DFT results

PBE+D3 gives alpha-CsCl [Pm-3m, cubic] an isotropic shear modulus of 9.78 GPa, an isotropic Young's modulus of 24.6 GPa, an isotropic Poisson's ratio of 0.258, an elastic constant C11 of 35.4 GPa, an elastic constant C12 of 7.7 GPa and an elastic constant C13 of 7.7 GPa. Experimentally, it has a shear modulus of 10.1 GPa (298 K, Hill average of single-crystal elastic constants, ultrasonic), a Young's modulus of 25 GPa (cubic, 293 K, polycrystal average from single-crystal data), a Poisson's ratio of 0.266 (298 K, adiabatic, Hill average of single-crystal elastic constants, ultrasonic), a C11 of 36.706 GPa (300 K) and a C12 of 9.2 GPa (cesium chloride).
PBEsol gives jalpaite CuAg3S2 an energy of formation of -0.05 eV/atom.
revTPSS gives L12 Rh3Sc a lattice constant a of 3.878 Å. In the lab, Rh3Sc (Pm-3m) shows a = 3.898 Å (diffraction).
rVV10 gives FeB-type NiY an energy of formation of -0.46 eV/atom.
OFR2 gives Mg3Cd [P63/mmc] a lattice constant a of 6.200 Å and a lattice constant c of 5.001 Å. Measurements on Mg3Cd (P63/mmc) find a = 6.31 Å (hP8).
PBEsol gives V6BaO11 [P6_3/mmc, hexagonal] a bulk modulus of 198 GPa.
MS2 predicts that ZrCuCsS3 [Cmcm, orthorhombic] has a volume of 23.9 Å³/atom.
PBEsol gives monazite EuPO4 an energy of formation of -2.81 eV/atom. In the lab, EuPO4 (P21/c) shows a formation enthalpy of -1870 kJ/mol (powder, 298 K, oxide melt solution calorimetry).